Computed values

Ti2HfGa5 [I4mm, no. 107] was studied in PET-OMat-S (machine-learned potential) (remark: doubtful: the cell is unstable against strain in DFT), where its shear modulus (Hill average) equals 11.57 GPa, its Young's modulus (Hill average) equals 33.47 GPa, its elastic constant C11 equals 110.8 GPa, its elastic constant C12 equals 108.0 GPa, its elastic constant C13 equals 91.46 GPa and its elastic constant C33 equals 128.8 GPa.
Within SG4, WIr [P4/mmm, no. 123] is found to have a resistivity times mean free path, ρλ (in the basal plane) of 7.501 10⁻¹⁶ Ω m² and a resistivity times mean free path, ρλ (along c) of 9.997 10⁻¹⁶ Ω m².
AuCu4Sn3 [Pmm2, no. 25] was studied in MS-B86bl (remark: doubtful: it includes the strain energy of another functional's geometry), where its formation energy equals 0.00 eV per atom.
Experiment gives C (R-3m) a volume of 8.74 Å³/atom (diffraction). Within SCAN+rVV10, rhombohedral graphite (C) [R-3m] is found to have a volume of 8.7 Å³ per atom.
Within r2SCAN, TaSi2 [Cmcm, no. 63] (remark: without LO-TO splitting) is found to have a highest zone-center phonon of 449 cm⁻¹.
Within HSE06, LaAuInGa2 [Imm2, no. 44] is found to have a volume of 22.2 Å³ per atom.
Ca3Mg3Ga2 [P-62m, no. 189] was studied in r2SCAN, where its density equals 2.577 g/cm³, its mean distance to the nearest neighbour equals 3.069 Å, its lattice constant a equals 7.822 Å, its lattice constant c equals 4.045 Å and its mean distance from the Ga site to its 9 nearest neighbours equals 3.088 Å.
Li2BeSi [F-43m] was studied in HLE16, where its electron effective mass equals 0.41 electron masses.
Cd3SbCl3 [Pm, no. 6] was studied in MACE-MPA-0 (machine-learned potential), where its shear modulus (Hill average) equals 4.46 GPa, its Young's modulus (Hill average) equals 12.17 GPa, its highest zone-centre vibration of the computed cell equals 215.7 cm⁻¹, its Poisson's ratio (Hill average) equals 0.363, its longitudinal speed of sound in a polycrystal equals 2.421 km/s and its transverse speed of sound in a polycrystal equals 1.123 km/s.
Within PET-OMAD-S (machine-learned potential), In6NP4As [P3m1] is found to have a volume of 24.1 Å³ per atom.
Within HSE06, Er3Sb2Te [P-3m1, no. 164] is found to have a volume of 28.9 Å³ per atom.
Within PET-OMat-S (machine-learned potential), TiCdGa2 [P4/mmm, no. 123] is found to have a shear modulus (Hill average) of 40.36 GPa, a Young's modulus (Hill average) of 104.2 GPa, an elastic constant C11 of 134.2 GPa, an elastic constant C12 of 62.65 GPa, an elastic constant C13 of 51.10 GPa and an elastic constant C33 of 147.0 GPa.
Within PET-OMat-S (machine-learned potential), PbCdZn6Se8 [P-42m, no. 111] is found to have a formation energy of -0.61 eV per atom.
YNi3Cu2 [P6/mmm, no. 191] was studied in PBEsol, where its formation energy equals -0.28 eV per atom.
NbAu3 [Pmmn, no. 59] was studied in PBEsol, where its density equals 16.74 g/cm³, its mean distance to the nearest neighbour equals 2.790 Å, its lattice constant a equals 4.691 Å, its lattice constant b equals 6.036 Å, its lattice constant c equals 4.792 Å and its mean distance from the Nb site to its 12 nearest neighbours equals 2.881 Å.
Ta5Nb3 [P4/mmm, no. 123] was studied in vdW-DF-cx, where its density of states within about 0.2 eV of the Fermi level equals 1.387 states/eV per atom.
Sc2HfCu [P4/mmm] was studied in OFR2, where its formation energy equals -0.09 eV per atom.
Within SevenNet-0 (machine-learned potential), NiCuIn [Imma, no. 74] is found to have a bulk modulus of 108 GPa.
Within r2SCAN, SnGe2Si2 [Imm2, no. 44] is found to have a formation energy of 0.09 eV per atom.
When unstrained MgMoO4 (C2/m) is measured, the volume is 13.23 Å³/atom (293 K, diffraction). Within PBEsol, wolframite-type MgMoO4 (under biaxial strain of -1.2% in the (001) plane) is found to have a volume of 10.7 Å³ per atom.
Zr2Pt2GeSn [R3m, no. 160] (lattice parameters set to Ti2Pt2GeSn values) was studied in r2SCAN (remark: without LO-TO splitting), where its highest zone-center phonon equals 269 cm⁻¹.
Cs2Sn2PSb [P3m1] was studied in PBEsol, where its electron effective mass equals 0.42 electron masses.
Nb3B2 [P4/mbm, no. 127] (lattice parameters set to V3B2 values) was studied in HSE06, where its computed band gap equals 0.00 eV.
Mg2ZnSSe2 [P3m1, no. 156] was studied in r2SCAN, where its formation energy equals -1.29 eV per atom.